Relaxed structures from a DFT study of Au on Ti's site in TiO2 (I41/amd)

They can include metastable forms and reference structures, such as a clean host or a free molecule. Learned potentials proposed many of the starting structures, and made any amorphous part.

A periodic cell (AuO48Ti23, charge -1), relaxed in r2SCAN with forces of up to 0.14 eV/Å left:
72
Lattice="0 0 9.58 -7.5551 7.5551 0 -9.4438 -1.8888 4.79" pbc="T T T"
Ti -3.783 2.84 1.196
Ti -7.553 6.607 1.199
O -5.653 2.854 1.595
O -9.45 6.592 1.61
O -3.79 2.827 3.189
O -7.539 2.876 3.167
O -11.336 6.612 3.19
O -7.553 6.655 3.186
Ti -9.425 2.785 3.509
Ti -5.669 -0.95 3.591
Ti -5.636 2.837 3.588
Ti -9.449 6.579 3.597
O -5.704 0.941 3.999
O -1.94 0.929 4.019
O -13.221 4.72 4.002
O -9.425 4.734 3.995
O -5.674 4.725 3.996
O -9.436 -0.985 5.511
O -9.447 2.874 5.514
O -5.67 -0.947 5.577
O -13.225 2.839 5.576
O -5.652 2.838 5.574
O -9.472 6.596 5.59
Au -9.447 0.947 5.984
Ti -5.665 0.943 5.986
Ti -1.906 0.935 5.991
Ti -13.223 4.724 5.987
Ti -9.451 4.73 5.988
Ti -5.674 4.72 5.987
O -3.794 0.921 6.386
O -15.105 4.723 6.401
O -11.342 4.728 6.4
O -7.553 4.746 6.4
O -11.372 0.93 6.46
O -7.517 0.952 6.462
O -1.901 0.895 7.954
O -5.649 0.953 7.981
O -13.22 4.718 7.974
O -9.444 4.667 7.974
O -5.66 4.713 7.978
Ti -3.803 0.937 8.381
Ti -15.105 4.723 8.386
Ti -11.335 4.714 8.387
Ti -7.548 4.75 8.386
Ti -11.284 0.926 8.464
O -9.441 0.953 8.49
Ti -7.595 0.955 8.464
O -7.496 -0.952 8.806
O -11.391 2.838 8.806
O -7.503 2.844 8.812
O -3.726 2.834 8.79
O -11.32 6.603 8.787
O -7.573 6.595 8.783
O -11.398 0.945 10.443
O -7.488 0.944 10.446
O -3.799 0.942 10.365
O -15.083 4.709 10.367
O -11.364 4.737 10.367
O -7.525 4.74 10.38
Ti -7.541 -0.957 10.778
Ti -11.35 2.849 10.778
Ti -7.542 2.846 10.775
Ti -11.33 6.616 10.777
O -9.442 -1.027 11.113
O -9.446 2.914 11.115
O -5.654 -0.957 11.189
O -13.236 2.847 11.186
O -11.341 2.894 12.75
O -7.544 -1 12.752
Ti -9.454 -0.903 13.088
O -9.456 0.942 13.061
Ti -13.214 2.834 13.168

A periodic cell (AuO48Ti23, charge -1), relaxed in r2SCAN:
72
Lattice="0 0 9.58 -7.5551 7.5551 0 -9.4438 -1.8888 4.79" pbc="T T T"
Ti -3.803 2.833 1.199
Ti -7.542 6.528 1.179
O -5.672 2.842 1.612
O -9.448 6.599 1.584
O -7.571 2.826 3.185
O -3.824 2.845 3.216
O -11.343 6.654 3.185
O -7.54 6.65 3.174
Ti -5.663 -0.954 3.59
Ti -5.7 2.832 3.605
Ti -9.455 2.865 3.624
Ti -9.428 6.636 3.554
O -9.444 4.798 3.877
O -5.686 0.936 4.011
O -1.926 0.98 3.995
O -13.211 4.714 3.997
O -5.688 4.714 4.007
O -9.434 0.935 4.143
O -9.394 -1.199 5.472
O -9.501 3.074 5.471
O -9.408 6.665 5.538
O -5.688 -0.957 5.577
O -13.197 2.831 5.58
O -5.645 2.823 5.586
Ti -5.631 0.929 5.986
Ti -1.862 0.958 5.986
Ti -13.214 4.715 5.995
Ti -5.663 4.709 5.997
Ti -9.446 4.789 5.97
Au -9.436 0.936 6.222
O -3.762 0.929 6.403
O -15.089 4.627 6.403
O -7.542 4.728 6.377
O -11.343 4.816 6.405
O -11.401 0.929 6.476
O -7.473 0.948 6.478
O -5.611 0.913 8.006
O -1.867 0.925 7.971
O -13.216 4.71 7.983
O -9.448 4.66 7.962
O -5.647 4.652 7.974
O -9.437 0.944 8.209
Ti -7.558 4.684 8.348
Ti -7.471 0.92 8.438
Ti -3.738 0.933 8.399
Ti -11.405 0.954 8.432
Ti -15.109 4.708 8.376
Ti -11.322 4.722 8.378
O -7.536 6.519 8.674
O -7.504 -0.976 8.799
O -7.498 2.786 8.793
O -3.739 2.826 8.804
O -11.368 2.852 8.802
O -11.293 6.605 8.798
O -7.591 4.651 10.334
O -7.499 0.913 10.406
O -3.801 0.939 10.379
O -11.387 0.959 10.403
O -15.121 4.701 10.379
O -11.323 4.727 10.38
Ti -7.553 -0.978 10.786
Ti -7.574 2.805 10.778
Ti -11.325 2.851 10.787
Ti -11.326 6.608 10.788
O -5.661 -0.979 11.187
O -9.431 -0.899 11.16
O -9.448 2.781 11.16
O -13.219 2.862 11.188
O -7.547 -0.972 12.759
O -11.333 2.831 12.759
Ti -9.427 -0.986 13.202
Ti -13.215 2.828 13.171
